crystal, space group, case, method, remark, result, measured
Hf2S (dihafnium sulfide), P-3m1, -, DFT (r2SCAN), -, unit-cell parameter a 3.429 Å; c 5.690 Å, -
InGa2BAs4, R3m, "(11-20) surface plane, 3.9 Å thick layer", r²SCAN+D3(BJ), doubtful: it includes the strain energy of another functional's geometry, surface formation energy 0.49 J/m2, -
Ba3Sc2Bi4, C2/m, "neutral Bi vacancy (6-fold site), 27-atom cell", DFT (r2SCAN), -, greatest distance moved by any host atom 0.373 Å, -
ordered Mg0.5Cd0.5S, P-4m2, "(100) surface plane, 18.3 Å thick layer", r²SCAN+D4, -, ionization potential (IP) 6.33 eV, -
C14 TiCr2, P63/mmc, -, vdW-DF2, -, calculated energy gap 0.00 eV, -
IrPdNi4Ge4Si2, I4mm, -, OFR2, -, density of states within about 0.4 eV of the Fermi energy 0.475 states/eV per atom; excess enthalpy over a mechanical mixture of P4mm PdNi2Ge2Si and P4mm IrNi2Ge2Si -3.415 meV atom⁻¹, -
ordered Sn0.5Ge0.5, R3m, "Ga substitutional on Sn (site 1 of 4), 1/16 substitution", PET-OMat-S (machine-learned potential), -, substitutional energy -0.02 eV, -
P, Amm2, -, GW (G₀W₀@r²SCAN), -, calculated widest DOS gap near the Fermi level E_F 1.544 eV; calculated ε(lowest unoccupied) − ε(highest occupied) 1.544 eV, "P (black phosphorus (orthorhombic), Cmce): band gap = 0.33 eV (4.4 K, scanning tunneling spectroscopy)"
ordered PbS0.5Te0.5, R-3m, "neutral antisite Pb on the S sublattice, 32-atom supercell, referenced to the pure elements", MS-B86bl, doubtful: it includes the strain energy of another functional's geometry, formation enthalpy 2.58 eV, -
Ga4N3P, I-42m, "neutral N vacancy defect (site 2 of 2), 32-atom supercell, referenced to the pure elements", DFT (PBEsol), -, formation enthalpy 2.22 eV, -
Ta3MoN4, P2/m, -, DFT (r2SCAN), -, lowest optical phonon frequency at Γ (imaginary shown as negative) 69.98 cm-1, -
Ge3Si, Pmm2, "In substituting for Ge (next to 4 Ge), 1 in 24", MACE-MPA-0 (machine-learned potential), -, substitutional energy 0.72 eV, -
Hf4SiN3, P63/mmc, "neutral antisite Si on the N sublattice (site 1 of 2), 64-atom supercell, referenced to the pure elements", DFT (PBEsol), -, formation enthalpy 5.71 eV, -
MgZn5Se4Te2, P31m, -, PET-OMAD-S (machine-learned potential), -, polycrystalline shear modulus in the Voigt-Reuss-Hill approximation 22.27 GPa; aggregate Young's modulus Y (VRH) 58.79 GPa; second-order elastic constant C11 86.13 GPa; second-order elastic constant C12 42.70 GPa; second-order elastic constant C13 32.96 GPa; second-order elastic constant C33 100.7 GPa, -
Ba2Pb2TaNb3O12, I4mm, -, DFT (PBEsol), -, density of states within about 0.4 eV of the Fermi energy 0.303 states/eV per atom; excess enthalpy over a mechanical mixture of P4/mmm BaPbTa2O6 and P4/mmm BaPbNb2O6 -3.834 meV atom⁻¹, -
ordered Ge0.5Si0.5O2, P-421m, "neutral Si vacancy defect, 24-atom supercell, referenced to the pure elements", DFT (r2SCAN), -, formation enthalpy 15.24 eV, -
3R-silver aluminate, -, "Ru substitutional on Ag, 1/7 substitution", r²SCAN+rVV10, -, net spin magnetisation per cell 3 μB, -
Al2S2Se, C2/m, "2D sheet, N = 4 layers", PET-MAD-S 1.6+D3(BJ) (machine-learned potential), -, energy of cleavage 0.28 J/m2, -
orthorhombic calcium titanate, -, "Ag substitutional on Ti, 1/8 substitution", r²SCAN+rVV10, -, substitutional energy 11.66 eV, -
Sc6ZnSb2, P-62m, "neutral Sb vacancy defect, cell size N_atoms = 27", DFT (r2SCAN), -, mean radial displacement of the defect's first coordination shell (positive outward) 0.017 Å; greatest distance moved by any host atom 0.145 Å, -
Y4Au3Zn, P4/mmm, "Sn substitutional on Zn, 1/4 substitution", OFR2, doubtful: it includes the strain energy of another functional's geometry, substitutional energy -0.62 eV, -
ordered CdS0.5Se0.5, P-4m2, "neutral Se vacancy defect, cell size N_atoms = 32", BEEF-vdW, -, calculated widest DOS gap near the Fermi level E_F 1.171 eV; calculated ε(lowest unoccupied) − ε(highest occupied) 1.171 eV, -
Pt3Al, I4/mcm, "W substitutional on Al, 1/8 substitution", hybrid DFT (HSE06), -, density of states within about 0.4 eV of the Fermi energy 0.385 states/eV per atom, -
MoPtNi2, I4/mmm, "neutral Pt vacancy, 32-atom cell", SOGGA, -, density of states within about 0.4 eV of the Fermi energy 0.881 states/eV per atom, -